[Tersoff (force field)] wurtzite SiGe (P63mc), +1.6% biaxial strain in the (10-10) plane (remark: without LO-TO splitting): highest Γ-point phonon frequency = 441 cm⁻¹; vs experiment: Si0.5Ge0.5 (diamond-type random alloy, Fd-3m): highest zone-centre phonon 490 cm⁻¹ (film, 300 K, Raman scattering)